First-principles data

| Formula | Space group | Case | Theory | Remark | Result | measured |
|---|---|---|---|---|---|---|
| hcp Al | P63/mmc | - | GGA-PBE | - | elastic constant C13 54.35 GPa; elastic constant C33 115.2 GPa; elastic constant C44 13.10 GPa; Poisson's ratio (Hill average) 0.368; longitudinal speed of sound in a polycrystal 6.277 km/s; transverse speed of sound in a polycrystal 2.866 km/s | Al (Fm-3m): Poisson's ratio 0.34 (pure, soft), longitudinal speed of sound 6.4 km/s (isotropic material), transverse speed of sound 3.04 km/s (approximate) |
| Fe8PtNi3 | P-3m1 | - | GGA-PBE | - | density of states within about 0.4 eV of the Fermi level 1.094 states/eV per atom; spin polarisation near the Fermi level -46.95 %; largest spin moment on one atom 2.680 μB | - |
| rock-salt HfN | Fm-3m | at 6 GPa | GGA-PBEsol | - | density of states within about 0.2 eV of the Fermi level 0.293 states/eV per atom; mean Fermi velocity 11.24 10⁵ m/s; Drude plasma energy (mean over directions) 9.488 eV; resistivity times mean free path, ρλ (mean over directions) 6.404 10⁻¹⁶ Ω m² | HfN (Fm-3m): plasma energy 8.09 eV (film, 295 K, Drude-Lorentz fit to published optical spectra) |
| ZnGa2S4 | I-4 | on the lattice of CdGa2S4 | PW91 | - | calculated band gap 1.9 eV | - |
| PtSSe | - | free-standing 2D crystal | GGA-PBEsol | doubtful | ionization potential 6.3 eV | - |
| Mg4CdZnAs4 | Pm | -1.5% biaxial strain in the (100) plane | PET-OMat-S+D3(BJ) (machine-learned potential) | - | energy relative to the unstrained cell 2.862 meV/atom; mean in-plane stress, positive in tension -1.523 GPa | - |
| SnSi7C8 | P3m1 | -2.4% biaxial strain parallel to (0001) | GFN1-xTB (tight binding) | - | mean electron mass 0.82 electron masses | - |
| Ti2HfCN2 | I4/mmm | -4.5% [001] uniaxial strain | r2SCAN+D3(BJ) | - | density of states within about 0.2 eV of the Fermi level 0.329 states/eV per atom; energy relative to the unstrained cell 46.87 meV/atom; uniaxial stress, positive in tension -34.64 GPa | - |
| Ni2Ge | P63/mmc | at 1.5 GPa | r²SCAN | - | change in volume -0.748 % | - |
| LaScO3 | I4/mcm | P = 2.5 GPa | SevenNet-0+D3(BJ) (machine-learned potential) | - | volume 13 Å³ per atom | LaScO3 (Pnma) at ambient pressure: volume 13.31 Å³/atom (diffraction) |
| Ba3VAlO6 | C2/c | - | PBE+U | - | energy of formation -3.0 eV per atom | - |
| CoPt2Si6 | Immm | - | GGA-PBE | - | density of states within about 0.2 eV of the Fermi level 0.164 states/eV per atom | - |
| ScSb | P63/mmc | - | GGA-PBE | - | volume 32 Å³ per atom | ScSb (Fm-3m): volume 25.14 Å³/atom (diffraction) |
| PtCoOSe | R3m | - | GGA-PBE | - | volume 14 Å³ per atom | - |
| Hf3Si3N8 | R3 | - | GGA-PBEsol | - | mean electron mass 1.02 electron masses | - |
| PtCu5 | Cmmm | -1% [001] uniaxial strain | r²SCAN | - | volume 12 Å³ per atom | - |
| Pt8GeSi3 | P2/m | +1% biaxial strain in the (001) plane | GGA-PBE | - | density of states within about 0.4 eV of the Fermi level 0.289 states/eV per atom; energy relative to the unstrained cell 3.070 meV/atom; mean in-plane stress, positive in tension 2.952 GPa | - |
| K2PbCuCl6 | Fm-3m | at 0.5 GPa | MACE-MPA-0 (machine-learned potential) | - | volume 28 Å³ per atom | - |
| HfZrSnGeO8 | Pm | - | GGA-PBE | - | hole mass (harmonic mean over directions) 1.788 m_e | - |
| CsKCdSe2 | P-4m2 | - | MACE-MPA-0 (machine-learned potential) | - | elastic constant C44 6.13 GPa; Poisson's ratio (Hill average) 0.315; longitudinal speed of sound in a polycrystal 2.900 km/s; transverse speed of sound in a polycrystal 1.508 km/s; elastic Debye temperature 149.7 K | - |
| hexagonal ReB2 | P63/mmc | - | r2SCAN+rVV10 | - | density of states within about 0.2 eV of the Fermi level 0.197 states/eV per atom | - |
| TaVC | P-3m1 | with the lattice vectors of TaNbC | GGA-PBEsol | - | density of states within about 0.2 eV of the Fermi level 0.441 states/eV per atom | - |
| Zn2BiBr | R3m | - | PBE+D3(BJ) | - | energy of formation -0.1 eV per atom | - |
| HfZrO4 | P-4m2 | +1.6% [110] uniaxial strain | GGA-PBE | - | mean transverse strain -0.299 % | - |
| SnWTe4 | P-6m2 | - | rev-vdW-DF2 | - | density 7.957 g/cm³; mean distance to the nearest neighbour 2.921 Å; lattice constant a 3.621 Å; lattice constant c 14.94 Å; mean distance from the Sn site to its 6 nearest neighbours 3.086 Å | - |
| CaSrTi2O6 | Fm-3m | - | LDA | - | density 4.697 g/cm³; mean distance to the nearest neighbour 2.077 Å; lattice constant a 7.673 Å; mean distance from the Ca site to its 12 nearest neighbours 2.713 Å | - |
| SnWO5 | Pmn21 | - | GGA-PBEsol | - | calculated band gap 0.8 eV | - |
| CdO | Fm-3m | - | LDA | - | volume 13 Å³ per atom | volume 12.94 Å³/atom (diffraction) |
| WMoS4 | - | free-standing 2D crystal, uniaxially strained in-plane by +1%, normal to a shortest lattice vector | HSE03 | - | calculated smallest direct gap 2.144 eV | - |
| HfNiSi4 | P2/c | - | GGA-PBEsol | - | volume 15 Å³ per atom | - |
| SiO2 | Pnma | - | GGA-PBE | doubtful: it includes the strain energy of another functional's geometry | energy of formation -2.5 eV per atom | SiO2 (low quartz, P3121): formation enthalpy -910.86 kJ/mol (298.15 K, fluorine combustion calorimetry) |
| WMoTe4 | - | free-standing 2D crystal | GGA-PBE | - | calculated smallest direct gap 1.064 eV | - |